Calculated properties

At the Stillinger-Weber (force field) level, cubic mercury telluride (space group F-43m) shows an atomic volume of 33.7 Å^3/atom. Experiment gives it a volume of 33.85 Å³/atom (diffraction).

At the PBE level, BaMg2Al2 (space group Cm) shows an atomic volume of 27.8 Å^3/atom.

At the r2SCAN level, orthorhombic Ge5Si3 (space group Pmm2) (-0.75% uniaxial strain parallel to [100]) shows a unit-cell parameter a of 3.915 Å, a unit cell dimension b of 7.894 Å, a cell parameter along the c axis of 5.580 Å, a mass per unit volume of 4.308 g/cm^3, a mean NN distance of 2.402 Å and a shortest center-to-vertex distance in the Ge coordination polyhedron of 2.396 Å.

At the PBE level, trigonal PbRuPAs (space group P3m1) shows an average DOS within approximately ±0.2 eV of the Fermi level of 0.588 states/eV per atom and a mean magnitude of the group velocity on the Fermi surface of 4.942 10⁵ m/s.

At the PBEsol+D3 level, 3C-silicon carbide (ε_biax = +0.5% in the (001) plane) shows an electron band mass of 0.29 m₀. As measured, unstrained SiC (zincblende, F-43m) has an electron mass of 0.31 m_e.

At the r2SCAN+D3(BJ) level, Sr2Si (space group Fm-3m) (on the lattice of Ca2Si) shows a bulk modulus B of 62 GPa.

At the GFN1-xTB (tight binding) level, rock-salt titanium nitride (space group Fm-3m) shows an atomic volume of 9.2 Å^3/atom. When it is measured, the volume is 9.49 Å³/atom (diffraction).

At the r2SCAN level, a nanosheet of ZnSn3O4 shows a mean NN distance of 2.086 Å, a thickness d from the bottommost to the topmost atom of 2.382 Å, a unit-cell parameter a of 3.981 Å, a unit cell dimension b of 7.317 Å and an avg. NN distance at the Zn site (4 neighbors) of 1.996 Å.

At the PBE level, orthorhombic SnSi3O8 (space group Fmm2) (remark: doubtful) shows a hole effective mass mh* harmonically averaged over directions of 2.027 m₀.

According to MACE-MPA-0 (machine-learned potential), monoclinic YGa2AlAs4 (space group Pm) has a ΔHf of -0.47 eV per atom.

According to r2SCAN, fcc palladium (ε_biax = -3% in the (001) plane) has an atomic volume of 14.7 Å^3/atom. In the lab, unstrained Pd (Fm-3m) shows a volume of 14.75 Å³/atom (diffraction).

According to LAK, SnB2CGe (space group Ima2) (at 9 GPa) has a theoretical band-gap energy of 0.00 eV.

At the HSE06@PBE level, wurtzite aluminum antimonide (ε_biax = +0.75% in the (0001) plane) shows a theoretical lowest direct band-gap energy E_dir of 1.534 eV. Experimentally, unstrained AlSb (zincblende, F-43m) has a smallest direct gap of 2.3 eV (0 K, at zone centre).

At the r2SCAN level, trigonal Cd2HgZnS4 (space group P3m1) (using the Cd2HgZnSe4 cell parameters) shows a mean NN distance of 2.574 Å and an avg. NN distance at the S site (4 neighbors) of 2.616 Å.

At the vdW-DF-cx level, cubic Al2Mn (space group Fm-3m) shows an atomic volume of 16.8 Å^3/atom.

According to vdW-DF2, tetragonal barium indium niobate (space group P4/mmm) (ε_biax = -0.5% in the (001) plane) (remark: doubtful: the gap is so narrow that the bands may be inverted) has an electron band mass of 0.46 m₀.